DFT results

DFT-HSE06 run on K2PtP2 [Cmcm] finished: theoretical electronic band gap = 1.31 eV
DFT-r2SCAN run on LiTiON [Pmmn, orthorhombic] finished: theoretical electronic band gap = 0.97 eV
HSE06+D3 run on ordered ZrSe1.5S1.5 [Pm, monoclinic] finished: theoretical electronic band gap = 1.36 eV
DFT-r2SCAN run on SmH3 [I4/mmm] (remark: 4f levels left out) finished: theoretical electronic band gap = 0.16 eV
r²SCAN+rVV10 run on ordered CuTe0.5Se0.5 [P4mm, tetragonal] finished: theoretical electronic band gap = 0.00 eV
DFT-HSE06 run on barium orthotitanate [Cmcm, orthorhombic] finished: theoretical electronic band gap = 3.46 eV
DD-r²SCANH with spin-orbit coupling run on defect chalcopyrite cadmium gallium telluride [I-4, tetragonal] finished: theoretical electronic band gap = 1.88 eV
r²SCAN+rVV10 run on PdSe2Br6 [P-1] finished: theoretical electronic band gap = 1.11 eV
DFT-PBEsol run on Li7Zn5Ge3 [P-43m, cubic] finished: theoretical electronic band gap = 0.00 eV
DFT-r2SCAN run on ScNbO3F2 [Pc, monoclinic] finished: theoretical electronic band gap = 3.38 eV
DFT-PBEsol run on Ba3Ga3Si2AsO14 [P321] finished: theoretical electronic band gap = 3.49 eV
DFT-r2SCAN run on Ac2CdO4 [Cmce] finished: theoretical electronic band gap = 1.68 eV
DFT-HSE06 run on ilmenite-type zinc metastannate [R-3, rhombohedral] finished: theoretical electronic band gap = 3.36 eV; vs lab value: optical gap 3.7 eV (at an unstated temperature, by optical absorption)
DFT-HSE06 run on LiSiON [Pnma, orthorhombic] finished: theoretical electronic band gap = 6.74 eV
DFT-PBE run on Y3Os2Ge3 [Cmcm, orthorhombic] finished: theoretical electronic band gap = 0.00 eV
DFT-HSE06 run on KLiCdO2 [P21/c] finished: theoretical electronic band gap = 2.94 eV
DFT-HSE06 run on Ba6Ti5GeO18 [Amm2] finished: theoretical electronic band gap = 3.39 eV
PBE0 run on ordered Na0.5Li0.5NbO3 [R3, rhombohedral] finished: theoretical electronic band gap = 5.57 eV
DFT-HSE06 run on CaCd2Br6 [P-31m] finished: theoretical electronic band gap = 4.29 eV
r²SCAN+rVV10 run on InSbTe3 [P21/m, monoclinic] finished: theoretical electronic band gap = 0.00 eV
DFT-r2SCAN run on Ba6AuInN2 [Cm, monoclinic] finished: theoretical electronic band gap = 0.00 eV
r²SCAN+rVV10 run on ZrBrCl [R3m] finished: theoretical electronic band gap = 0.72 eV
r²SCAN+rVV10 run on HgScAsI2 [R3m, rhombohedral] finished: theoretical electronic band gap = 0.72 eV
DFT-HSE06 run on CaHgO2 [R-3m, rhombohedral] finished: theoretical electronic band gap = 3.81 eV
evGW0 run on Na2ZnBr4 [I-42m] finished: theoretical electronic band gap = 7.12 eV
r²SCANh run on SrMg2Cl6 [P-31m] finished: theoretical electronic band gap = 6.97 eV
DFT-HSE06 run on Cd2ScAsO6 [R-3, rhombohedral] finished: theoretical electronic band gap = 3.82 eV
DFT-HSE06 run on (PCl4)(TeCl5) [P4/n, tetragonal] finished: theoretical electronic band gap = 2.14 eV
r²SCAN+rVV10 run on Y2Se2S [Immm, orthorhombic] finished: theoretical electronic band gap = 1.40 eV
DFT-r2SCAN run on ordered ZnTe0.25S0.75 [P-43m, cubic] finished: theoretical electronic band gap = 1.72 eV
DFT-HSE06 run on Ag2GaSe2I [Cc] finished: theoretical electronic band gap = 1.65 eV
DFT-HSE06 run on KPt3(CN)7 [C2221] finished: theoretical electronic band gap = 2.29 eV